DFT results

4H-SiC (P6_3mc), +1.6% uniaxial deformation along [1-100]; DFT-LDA; theoretical energy band gap: 2.15 eV [experimental value: unstrained SiC (4H polytype, P63mc): band gap 3.26 eV]